r²SCAN+rVV10 gives monoclinic MgSnBi₂ (P2/m, monoclinic) a calculated energy band gap of 0.00 eV. HSE06 hybrid DFT gives triclinic Tl₂Te₃O₇ (P-1, triclinic) a calculated energy band gap of 3.53 eV. r2SCAN meta-GGA predicts that Ti2MoCr (P4/nmm) has a calculated energy band gap of 0.00 eV. HSE06 hybrid DFT gives triclinic Ag₃HSe₂O₈ (P-1, triclinic) a calculated energy band gap of 2.65 eV. r2SCAN meta-GGA gives Ba3FeWN5 (P-1) a calculated energy band gap of 0.97 eV. HSEsol predicts that cubic CsNa₃TiSe₄ (P-43m, cubic) has a calculated energy band gap of 3.26 eV. HSE06 hybrid DFT gives orthorhombic Cs₃LiGe₄ (Pnma, orthorhombic) a calculated energy band gap of 1.61 eV. r2SCAN meta-GGA predicts that triclinic TlOsO₃ (P1, triclinic) has a calculated energy band gap of 0.00 eV. HSE06 hybrid DFT predicts that tetragonal AgZn₂InTe₄ (I-4, tetragonal) has a calculated energy band gap of 1.34 eV. HSE06 hybrid DFT predicts that tetragonal Ba₅SrAuScHf₂Ti₂O₁₈ (I-4m2, tetragonal) has a calculated energy band gap of 2.53 eV. r2SCAN meta-GGA gives monoclinic LaMoN₃ (Cm, monoclinic) a calculated energy band gap of 0.35 eV. HSE06 hybrid DFT predicts that triclinic Mg₃MoN₄ (P-1, triclinic) has a calculated energy band gap of 2.66 eV. r²SCAN+rVV10 predicts that monoclinic RuSbTe₄ (P2₁/c, monoclinic) has a calculated energy band gap of 0.00 eV. r²SCAN+rVV10 predicts that orthorhombic cobalt ditelluride (Pbca, orthorhombic) has a calculated energy band gap of 0.00 eV. Measurements on CoTe2 (Pnnm) find a band gap of 0 eV (a metal, no gap). HSE06 hybrid DFT gives beta-aluminum titanate a calculated energy band gap of 4.84 eV. r2SCAN meta-GGA gives tetragonal Li₃La₂V₄O₁₂ (P4₂/mmc, tetragonal) a calculated energy band gap of 0.00 eV. HSEsol predicts that BaAuAs (P63/mmc) has a calculated energy band gap of 0.00 eV. r2SCAN meta-GGA predicts that YSc4N5 (C2/m) has a calculated energy band gap of 0.40 eV. r2SCAN meta-GGA predicts that ZnScNb2N5 (C2/m) has a calculated energy band gap of 0.00 eV. HSEsol gives cubic Cs₂SnGeCl₆ (Fm-3m, cubic) a calculated energy band gap of 1.10 eV. r2SCAN meta-GGA predicts that In2IrO5 (Cc) has a calculated energy band gap of 0.00 eV. optB86b-vdW predicts that monoclinic SbBrCl₆ (C2/m, monoclinic) has a calculated energy band gap of 1.10 eV. r²SCAN+U predicts that orthorhombic NiPd₂O₃ (Pmm2, orthorhombic) has a calculated energy band gap of 0.00 eV. r²SCAN+rVV10 gives PtIn2Se5 (C2/m) a calculated energy band gap of 0.64 eV. r²SCAN+U gives tetragonal YNiCoO₄ (I-4m2, tetragonal) a calculated energy band gap of 1.41 eV. HSE06 hybrid DFT gives hexagonal BaP (P-62m, hexagonal) a calculated energy band gap of 1.28 eV. HSE06 hybrid DFT gives BaCuO2 (Cmcm) a calculated energy band gap of 3.03 eV. r2SCAN meta-GGA gives BaSr6Ta4V2O21 (C2) a calculated energy band gap of 0.82 eV. r2SCAN meta-GGA gives Sr12Co4MnGa6IrAs6O18 (C222) a calculated energy band gap of 0.00 eV. r²SCAN+rVV10 gives tetragonal AlPO₂S₂ (P4₂/m, tetragonal) a calculated energy band gap of 3.48 eV. HSE06 hybrid DFT gives KAl23O34 (Cm) a calculated energy band gap of 3.22 eV. r²SCAN+U predicts that Ni2Rh2O5 (R-3m) has a calculated energy band gap of 1.48 eV.